ZrZnP (space group P-62m) (-1.2% uniaxial strain along [0001]) was studied in GGA-PBE, where its lattice constant a equals 6.770 Å, its lattice constant c equals 3.658 Å, its density equals 6.435 g/cm³, its mean distance to the nearest neighbour equals 2.560 Å, its shortest distance from Zn to its first shell of neighbours equals 2.531 Å and its longest distance from Zn to its first shell of neighbours equals 2.551 Å. Within rev-vdW-DF2, AuFeOS (space group R3m) (-1.2% biaxial strain in the (0001) plane) is found to have a lattice constant a of 2.830 Å, a lattice constant c of 25.18 Å, a density of 8.581 g/cm³, a mean distance to the nearest neighbour of 2.225 Å, a shortest distance from Fe to its first shell of neighbours of 1.916 Å and a longest distance from Fe to its first shell of neighbours of 1.916 Å. W4S7Se (space group P3m1) (-1% uniaxial strain along [11-20]) was studied in rev-vdW-DF2, where its lattice constant a equals 3.183 Å, its lattice constant c equals 25.01 Å, its density equals 7.909 g/cm³, its mean distance to the nearest neighbour equals 2.423 Å, its shortest distance from S to its first shell of neighbours equals 2.408 Å and its longest distance from S to its first shell of neighbours equals 2.423 Å. Co2GeSi (space group P2_1) (-1% biaxial strain in the (001) plane) was studied in GGA-PBEsol, where its lattice constant a equals 4.440 Å, its lattice constant b equals 4.441 Å, its lattice constant c equals 4.539 Å, its density equals 8.111 g/cm³, its mean distance to the nearest neighbour equals 2.317 Å and its shortest distance from Si to its first shell of neighbours equals 2.305 Å. Within GGA-PBEsol, NbMn (space group Cmmm) is found to have a lattice constant a of 3.112 Å, a lattice constant b of 4.461 Å, a lattice constant c of 4.043 Å, a density of 8.749 g/cm³ and a mean distance to the nearest neighbour of 2.551 Å. CuAu-ordered Ga2AsP was studied in GGA-PBE, where its lattice constant a equals 3.977 Å, its lattice constant c equals 5.624 Å, its density equals 4.580 g/cm³ and its mean distance to the nearest neighbour equals 2.421 Å. Within GGA-PBE, GeHfO4 (space group Cmmm) (-0.8% uniaxial strain along [001]) is found to have a lattice constant a of 6.615 Å, a lattice constant b of 6.728 Å, a lattice constant c of 3.054 Å, a density of 7.701 g/cm³, a mean distance to the nearest neighbour of 1.960 Å and a shortest distance from Hf to its first shell of neighbours of 2.062 Å. Within GGA-PBE, BiRuO3 (space group R3c) (+1.5% biaxial strain in the (0001) plane) is found to have a lattice constant a of 5.882 Å, a lattice constant c of 12.50 Å, a density of 9.520 g/cm³, a mean distance to the nearest neighbour of 2.144 Å, a shortest distance from O to its first shell of neighbours of 2.078 Å and a longest distance from O to its first shell of neighbours of 2.096 Å. Ce2GaScO6 (space group P4/mmm) (at 10 GPa) was studied in DFT-LDA, where its lattice constant a equals 3.857 Å, its lattice constant c equals 7.599 Å, its density equals 7.212 g/cm³, its mean distance to the nearest neighbour equals 2.049 Å and its mean distance from the Ce site to its 12 nearest neighbours equals 2.714 Å. Cd3SeTe2 (space group I-4m2) was studied in GGA-PBEsol, where its lattice constant a equals 4.513 Å, its lattice constant c equals 18.95 Å, its density equals 5.780 g/cm³ and its mean distance to the nearest neighbour equals 2.734 Å. Ga2AlBN4 (space group Cm) was studied in GGA-PBEsol, where its lattice constant a equals 11.01 Å, its lattice constant b equals 3.017 Å, its lattice constant c equals 5.240 Å, its density equals 4.999 g/cm³, its mean distance to the nearest neighbour equals 1.741 Å and its β of the conventional cell equals 117.0 °. Within r2SCAN+D3(BJ), Mo2S3Te (space group P3m1) (-1.5% biaxial strain in the (0001) plane) is found to have a lattice constant a of 3.206 Å, a lattice constant c of 12.83 Å, a density of 6.044 g/cm³, a mean distance to the nearest neighbour of 2.450 Å, a shortest distance from Mo to its first shell of neighbours of 2.390 Å and a longest distance from Mo to its first shell of neighbours of 2.693 Å. CoAuGe2 (space group Pmn21) (-4.5% uniaxial strain along [100]) was studied in GGA-PBE, where its lattice constant a equals 3.477 Å, its lattice constant b equals 5.899 Å, its lattice constant c equals 6.224 Å, its density equals 10.44 g/cm³, its mean distance to the nearest neighbour equals 2.446 Å and its shortest distance from Au to its first shell of neighbours equals 2.498 Å. Ga3AsP2O12 (space group C2) (+0.8% biaxial strain in the (001) plane) was studied in r²SCAN, where its lattice constant a equals 8.705 Å, its lattice constant b equals 4.932 Å, its lattice constant c equals 11.17 Å, its density equals 3.725 g/cm³, its mean distance to the nearest neighbour equals 1.624 Å and its shortest distance from O to its first shell of neighbours equals 1.528 Å. Within GGA-PBE, NbMo2 (space group Fmmm) is found to have a lattice constant a of 3.205 Å, a lattice constant b of 4.565 Å, a lattice constant c of 13.51 Å, a density of 9.570 g/cm³ and a mean distance to the nearest neighbour of 2.730 Å. Within GGA-PBE, simple cubic Bi (at 0.5 GPa) is found to have a lattice constant a of 3.266 Å, a density of 9.964 g/cm³, a mean distance to the nearest neighbour of 3.266 Å and a mean distance from the Bi site to its 6 nearest neighbours of 3.266 Å. In the lab, Bi (phase not stated) at ambient pressure shows a density of 9.8 g/cm³ (solid phase). Within GGA-PBEsol, YSc3InN5 (space group Cm) (+1% biaxial strain in the (010) plane) is found to have a lattice constant a of 10.80 Å, a lattice constant b of 3.239 Å, a lattice constant c of 8.042 Å, a density of 5.518 g/cm³, a mean distance to the nearest neighbour of 2.239 Å and a shortest distance from N to its first shell of neighbours of 2.193 Å. Within GGA-PBEsol, Mg2Zn3O5 (space group Cm) is found to have a lattice constant a of 10.71 Å, a lattice constant b of 3.240 Å, a lattice constant c of 7.880 Å, a density of 4.550 g/cm³, a mean distance to the nearest neighbour of 1.970 Å and a β of the conventional cell of 119.9 °. Within PBE+D3(BJ), VMn3O8 (space group R-3m) (+0.75% uniaxial strain along [11-20]) is found to have a lattice constant a of 5.780 Å, a lattice constant c of 13.61 Å, a density of 4.330 g/cm³, a mean distance to the nearest neighbour of 1.919 Å, a shortest distance from V to its first shell of neighbours of 1.924 Å and a longest distance from V to its first shell of neighbours of 1.933 Å. Within GGA-PBE, La3Sn4 (space group Cmcm) (-0.75% uniaxial strain along [010]) is found to have a lattice constant a of 4.594 Å, a lattice constant b of 11.90 Å, a lattice constant c of 16.05 Å, a density of 6.747 g/cm³, a mean distance to the nearest neighbour of 3.145 Å and a shortest distance from La to its first shell of neighbours of 3.225 Å. In experiments on La3Sn4 (Cmcm), a = 4.514, b = 11.904, c = 15.838 Å (single crystal, single-crystal X-ray diffraction, on the paper's own axes). Within PBE+D3(BJ), 2H-WSe2 (space group P6_3/mmc) (+1.2% biaxial strain in the (0001) plane) is found to have a lattice constant a of 3.320 Å, a lattice constant c of 12.73 Å, a density of 9.340 g/cm³, a mean distance to the nearest neighbour of 2.543 Å, a shortest distance from Se to its first shell of neighbours of 2.543 Å and a longest distance from Se to its first shell of neighbours of 2.543 Å. As measured, unstrained WSe2 (2H hexagonal, P63/mmc) has a = 3.287, c = 12.983 Å (powder, 300 K, synchrotron XRD). As measured, unstrained WSe2 (hexagonal, P63/mmc) has a density of 9.2 g/cm³ (298 K). Within GGA-PBEsol, FePt2Co (space group P4/mmm) is found to have a lattice constant a of 3.773 Å, a lattice constant c of 3.698 Å, a density of 15.93 g/cm³ and a mean distance to the nearest neighbour of 2.642 Å. TaNbCN (space group Cm) (-1.2% uniaxial strain along [100]) was studied in GGA-PBE, where its lattice constant a equals 7.650 Å, its lattice constant b equals 3.012 Å, its lattice constant c equals 5.183 Å, its density equals 11.13 g/cm³, its mean distance to the nearest neighbour equals 2.215 Å and its shortest distance from Nb to its first shell of neighbours equals 2.228 Å. Within GGA-PBE, Ag2Te (space group F-43m) (at 1 GPa) is found to have a lattice constant a of 6.600 Å, a density of 7.932 g/cm³, a mean distance to the nearest neighbour of 2.858 Å, a shortest distance from Ag to its first shell of neighbours of 2.858 Å, a longest distance from Ag to its first shell of neighbours of 2.858 Å and a change in volume of -1.608 %. Measurements on Ag2Te (hessite, P21/c) at ambient pressure find a density of 8.5 g/cm³. Within GGA-PBE, InGaO3 (space group P6_3/mmc) (-1.6% biaxial strain in the (0001) plane) is found to have a lattice constant a of 3.315 Å, a lattice constant c of 12.40 Å, a density of 6.543 g/cm³, a mean distance to the nearest neighbour of 2.009 Å, a shortest distance from O to its first shell of neighbours of 1.914 Å and a longest distance from O to its first shell of neighbours of 2.205 Å. In the lab, unstrained InGaO3 (P63/mmc) shows a = 3.31, c = 12.039 Å (database record of J. Inorg. Nucl. Chem. 30). Mo2S3Se (space group Pmn2_1) was studied in PBE+D3(BJ), where its lattice constant a equals 3.179 Å, its lattice constant b equals 12.29 Å, its lattice constant c equals 5.501 Å, its density equals 5.672 g/cm³, its mean distance to the nearest neighbour equals 2.419 Å and its shortest distance from Mo to its first shell of neighbours equals 2.391 Å. Within r²SCAN, Ag6InSn (space group Pmm2) (+1.5% biaxial strain in the (100) plane) is found to have a lattice constant a of 2.978 Å, a lattice constant b of 9.635 Å, a lattice constant c of 5.435 Å, a density of 9.377 g/cm³, a mean distance to the nearest neighbour of 2.909 Å and a shortest distance from Ag to its first shell of neighbours of 2.874 Å. Within PBE+D3(BJ), MoW3S8 (space group R3m) (-1.5% biaxial strain in the (0001) plane) is found to have a lattice constant a of 6.218 Å, a lattice constant c of 18.20 Å, a density of 7.387 g/cm³, a mean distance to the nearest neighbour of 2.395 Å, a shortest distance from S to its first shell of neighbours of 2.394 Å and a longest distance from S to its first shell of neighbours of 2.400 Å. Within GGA-PBE, NaIn (space group Fd-3m) is found to have a lattice constant a of 7.466 Å, a density of 4.399 g/cm³ and a mean distance to the nearest neighbour of 3.233 Å. Experiment gives it a = 7.312 Å (NaTl type (B32)) and a density of 4.7 g/cm³ (B32). CuSbTe2 (space group R3m) (at 4 GPa) was studied in GGA-PBE, where its lattice constant a equals 3.853 Å, its lattice constant c equals 22.83 Å, its density equals 7.476 g/cm³ and its mean distance to the nearest neighbour equals 2.780 Å. Within GGA-PBEsol, TiVO4 (space group P-42_1m) is found to have a lattice constant a of 4.558 Å, a lattice constant c of 5.764 Å, a density of 4.514 g/cm³, a mean distance to the nearest neighbour of 1.893 Å, a shortest distance from V to its first shell of neighbours of 1.868 Å and a longest distance from V to its first shell of neighbours of 1.936 Å. Within GGA-PBE, Ag3Cu3Bi2 (space group Pmm2) (-3% biaxial strain in the (001) plane) is found to have a lattice constant a of 4.328 Å, a lattice constant b of 5.631 Å, a lattice constant c of 6.206 Å, a density of 10.23 g/cm³, a mean distance to the nearest neighbour of 2.726 Å and a shortest distance from Ag to its first shell of neighbours of 2.653 Å.